Simulation summary

hcp Ru, +3.38% [0001]/[1$\bar{1}$00] shear strain
functional: RPBE
DOS within ~0.2 eV of E$_{F}$: 0.857 states/eV per atom
Fermi velocity averaged over the Fermi surface: 6.471 10⁵ m/s
strain energy: 8.701 meV per atom
τ: 5.909 GPa

B2 AuZn [Pm$\bar{3}$m]
functional: PBEsol
DOS within ~0.2 eV of E$_{F}$: 0.233 states/eV per atom
Fermi velocity averaged over the Fermi surface: 15.22 10⁵ m/s
G$_{Hill}$: 23.64 GPa
Hill Young's modulus E$_{H}$: 67.20 GPa
C11: 148.8 GPa
C12: 139.1 GPa
observed: C11 147.4 GPa (single crystal, experiment), C12 126.3 GPa (single crystal, ultrasonic pulse echo)

orthorhombic MnCoPdNi [Pmmm]
functional: WC
DOS within ~0.2 eV of E$_{F}$: 1.149 states/eV per atom
Fermi velocity averaged over the Fermi surface: 2.527 10⁵ m/s
spin polarization near E$_{F}$: -30.18 %
maximum spin magnetic moment on a single atom: 3.333 Bohr magnetons

orthorhombic ordered Cu$_{3}$Al$_{0.5}$Ga$_{0.5}$ [Pmm2]
functional: PBEsol
DOS within ~0.2 eV of E$_{F}$: 0.312 states/eV per atom

hexagonal GaAs [P6$_{3}$/mmc]
functional: LAK
DOS within ~0.2 eV of E$_{F}$: 0.412 states/eV per atom
total energy per atom referenced to the zinc-blende (B3) structure: 592.7 meV per atom

orthorhombic Ta$_{3}$WMo$_{2}$ [Amm2]
functional: PBE
DOS within ~0.2 eV of E$_{F}$: 0.690 states/eV per atom

hexagonal CrP [P6$_{3}$/mmc], initial structure: NiAs type
functional: PBE
DOS within ~0.2 eV of E$_{F}$: 0.603 states/eV per atom
Fermi velocity averaged over the Fermi surface: 3.553 10⁵ m/s

trigonal ordered Sn$_{0.75}$Si$_{0.25}$ [P3m1], uniaxially strained by -1.5% along [0001]
functional: PBEsol
DOS within ~0.2 eV of E$_{F}$: 0.092 states/eV per atom
strain energy: 2.143 meV per atom
uniaxial stress (+ tensile, − compressive): -1.507 GPa